DFT results

| Compound | Space group | Case | Method | Remark | Result | experimental value |
|---|---|---|---|---|---|---|
| In2Ga5Sb7 | R3m | - | PET-OMat-S+D3(BJ) (machine-learned potential) | - | stiffness matrix element C44 21.80 GPa; Voigt-Reuss-Hill Poisson ratio ν_VRH 0.278; empirical-model Hv 3.704 GPa; polycrystalline longitudinal sound velocity 3.791 km s⁻¹; aggregate shear-wave velocity VS 2.101 km s⁻¹; Debye temperature from elastic constants 222.9 K | - |
| Hg6Zn4Se2TeS7 | Pm | - | PBEsol | - | ΔEf -0.35 eV per atom | - |
| Cd3AsCl3 | Pm | - | GAM | - | calculated VBM–CBM gap 0.60 eV | - |
| In2SnN | P63/mmc | - | WC | - | electronic density of states near the Fermi level (within about 0.2 eV) 0.449 states/eV per atom | - |
| YLuCl2Br4 | C2 | +1.5% biaxial strain in the (001) plane, other dimensions held | r2SCANh | - | calculated Eg (direct) 5.467 eV | - |
| FeGaO4 | I41md | +1.6% biaxial strain parallel to (001) | r²SCAN | - | maximum local spin moment 2.308 μB; ⟨σ∥⟩ (tension positive) 5.481 GPa; electronic density of states near the Fermi level (within about 0.4 eV) 0.161 states/eV per atom | - |
| La4Tl2O | I4/mmm | - | r2SCAN+D3(BJ)-ATM | - | average volume per atom 29.7 Å^3/atom | - |
| BeCu2ZrS4 | Ama2 | - | HSE06 | - | relative energy E_rel (reference: I-42m ordering) -35.08 meV/atom | - |
| LaPtGaSi | Cmcm | - | HSE06 | - | electronic density of states near the Fermi level (within about 0.2 eV) 0.338 states/eV per atom | - |
| Ba2AgAuTe2F2 | P-4m2 | - | PBEsol | - | ΔEf -1.95 eV per atom | - |
| Mg2Ge3ZnS6 | P2/m | pressurized to 9 GPa | PBEsol | - | average volume per atom 16.3 Å^3/atom | - |
| rhombohedral S | R-3 | pressurized to 1.5 GPa | PET-OMAD-S+D3(BJ) (machine-learned potential) | without LO-TO splitting | top zone-centre optical mode 443 cm^-1 | S (R-3) at ambient pressure: highest zone-centre phonon = 471 cm⁻¹ (183 K, Raman) |
| MgYPd4SnPb | C2/m | - | PBEsol | - | electronic density of states near the Fermi level (within about 0.4 eV) 0.421 states/eV per atom | - |
| NaAlSiTe4 | I-4 | - | rSCAN | - | hole effective mass mh* harmonically averaged over directions 0.658 m₀ | - |
| LaIr2Ga2 | P4/nmm | - | PBEsol | - | compression modulus 148 GPa | - |
| Lu4ZrAg5 | P4/mmm | - | HSE06 | - | electronic density of states near the Fermi level (within about 0.2 eV) 0.611 states/eV per atom | - |